{"formula": "CaMnF₄", "sg": "I4/mcm", "xc": "GGA-PBE", "net magnetization [μB/atom]": 0.83}
{"formula": "Sr2CaMn3O6", "sg": "Fmmm", "xc": "r²SCAN", "net magnetization [μB/atom]": 0.00}
{"formula": "CoNi₂Pd", "sg": "Cmmm", "xc": "DFT-LDA", "net magnetization [μB/atom]": 0.85}
{"formula": "TaWCo₄", "sg": "P-3m1", "xc": "GGA-PBE", "net magnetization [μB/atom]": 0.00}
{"formula": "CoCrS₂Br₂", "case": "atomically thin sheet", "xc": "optB88-vdW", "net magnetization [μB/atom]": 0.50}
{"formula": "Cs₄MnAs₂Cl₁₂", "sg": "R-3m", "xc": "GGA-PBEsol", "net magnetization [μB/atom]": 0.26}
{"formula": "MnFe₂PtPd₈", "sg": "Pmm2", "case": "on the lattice of MnFe2PtNi8", "xc": "DFT-LDA", "net magnetization [μB/atom]": 0.93}
{"formula": "RuRh₂Co₃", "sg": "P3m1", "xc": "LAK", "net magnetization [μB/atom]": 1.02}
{"formula": "K₂AgCoF₆", "sg": "Fm-3m", "case": "+0.5% biaxial strain in the (001) plane", "xc": "GGA-PBE", "remark": "doubtful: the cell may not be fully relaxed", "net magnetization [μB/atom]": 0.30}
{"formula": "Sr₃CuFe₂O₆", "sg": "P4/mmm", "xc": "GGA-PBEsol", "net magnetization [μB/atom]": 0.55}
{"formula": "Fe₂CO", "sg": "R-3m", "case": "spins ferromagnetic", "xc": "r²SCAN", "net magnetization [μB/atom]": 1.04}
{"formula": "orthorhombic CrVO4", "sg": "Cmcm", "xc": "HSEsol", "net magnetization [μB/atom]": 0.50}
{"formula": "MnFeO3", "sg": "R3c", "case": "at 12 GPa", "xc": "PBE+U", "net magnetization [μB/atom]": 1.72}
{"formula": "CrPtS₄", "sg": "P2/m", "case": "+3% biaxial strain in the (100) plane, other dimensions held", "xc": "rVV10", "net magnetization [μB/atom]": 0.41}
{"formula": "CrRuO₃", "sg": "R3c", "xc": "HSE", "remark": "not the ground state", "net magnetization [μB/atom]": 0.00}
{"formula": "Mn₃Co₆Ga₂Si", "sg": "I4/mmm", "case": "-0.5% biaxial strain in the (001) plane", "xc": "GGA-PBEsol", "net magnetization [μB/atom]": 1.09}
{"formula": "K₂CoFeF₇", "sg": "Imma", "xc": "r²SCAN", "net magnetization [μB/atom]": 0.18}
{"formula": "AgP₂VSe₆", "sg": "C2", "xc": "HSE", "net magnetization [μB/atom]": 0.20, "expt.": "saturation moment per atom 0.15 μB (isothermal magnetization)"}
{"formula": "normal spinel manganese gallate", "xc": "PBE+U", "net magnetization [μB/atom]": 0.00}
{"formula": "FeSeO₃F", "sg": "P2₁/c", "xc": "PBE+U", "net magnetization [μB/atom]": 0.00}
{"formula": "Nb₂MoVO₈", "sg": "Pm", "case": "+2% uniaxial strain along [100]", "xc": "r²SCAN", "net magnetization [μB/atom]": 0.25}
{"formula": "ScBi₂FeO₆", "sg": "R3", "xc": "RPBE", "net magnetization [μB/atom]": 0.50}
{"formula": "vanadium dioxide(B)", "case": "-3% uniaxial strain along [100]", "xc": "vdW-DF-cx", "net magnetization [μB/atom]": 0.33}
{"formula": "La₂RuAlO₆", "sg": "I4/m", "xc": "AM05", "net magnetization [μB/atom]": 0.10}